DFT results

Calculations on PbZn₃S₂Se₂ [Pm, #6] with MGGAC yield an electron effective mass of 0.54 m_e.
Calculations on VTaNbIr [F4̄3m, #216] with HSE (remark: doubtful) yield a mean Fermi velocity of 3.134 10⁵ m/s.
With GGA-PBEsol, we obtain for Lu₂Al₂GaN₅ [R3̄m, #166] a static dielectric constant of 38.
With HISS, we obtain for ZrPd₂Cu [I4/mmm, #139] (with the lattice vectors of ZrPd₂Au) a calculated band gap of 0.0 eV.
Calculations on Pt2Mo-type MoNi₂ with GAM yield a volume of 12 Å³/atom.
Calculations on RbGaH₄ [F4̄3m, #216] with r²SCAN yield a lowest optical phonon at the zone centre (negative if imaginary) of 37.52 cm⁻¹, a mean electronic relative permittivity of 2.517, a long-wavelength refractive index (mean over directions) of 1.586 and a birefringence (extraordinary less ordinary index) of 0.000.
Calculations on Be₂CdZn₂Se₅ [R3m, #160] with r²SCAN+SOC yield an electron effective mass of 0.16 m_e.
Calculations on Ag₂LuGaSe₄ [I4̄, #82] with r²SCAN yield an electron effective mass of 0.22 m_e.
Calculations on NbRuRhAl [I-4m2] with r²SCAN yield a volume of 15 Å³/atom.
Calculations on Pb₂AlNbO₆ [Fm3̄m, #225] ([001]–[110] shear strain: +2.4%) with GGA-PBEsol yield a calculated smallest direct gap of 2.538 eV.
Experimentally, Bi4O7 (P-1) has a volume of 15.47 Å³/atom (diffraction). Calculations on Bi4O7 [P-1] with GGA-PBEsol yield a volume of 15 Å³/atom.
With rSCAN, we obtain for BaAu₂SnS₂Se₂ [C2, #5] (remark: doubtful: it includes the strain energy of another functional's geometry) a formation energy of -0.8 eV/atom.